formula, symmetry, system, method, remark, result, measured
Au₅CsSe₃, "P3̄m1, no. 164", -, PBE, -, net spin moment 0.0 μB/atom, -
AgSe₅Y₃, "Cm, no. 8", -, HSEsol, -, calculated bandgap 1.9 eV, -
CoF₄Li, "P2₁/c, no. 14", -, r²SCAN+rVV10, -, cell volume per atom 10 Å³/atom, volume = 10.61 Å³/atom (diffraction)
BeNiV, "Pnma, no. 62", -, r²SCAN, -, K0 196 GPa, -
Cr₂InO₄, "Fd3̄m, no. 227", "double counting: following, kelvin: 600", "PBEsol+DMFT at 600 K, paramagnetic", -, calculated paramagnetic-phase band gap from dynamical mean-field theory 0.0 eV; largest dynamically screened local magnetic moment along a single axis in the paramagnetic phase (DMFT) 3.0 μ_B; largest equal-time local moment along one axis in DMFT 3.13 μ_B, -
BaCs₂I₄, "Fd3̄m, no. 227", -, PBE, -, ρ_calc 3.22 g cm⁻³; formation energy ΔEcp relative to the most competing phases 70 meV per atom; cohesive energy Ec 2.84 eV atom⁻¹, BaCs2I4 (phase not stated): density = 4.5 g/cm³ (Eu-doped)
MgS₂Zn, "Pna2₁, no. 33", -, r²SCAN+rVV10, -, cell volume per atom 21 Å³/atom, -
Dy₂InPd₂, "P4/mbm, no. 127", -, PBE, 4f moments left out, net spin moment 0.0 μB/atom, -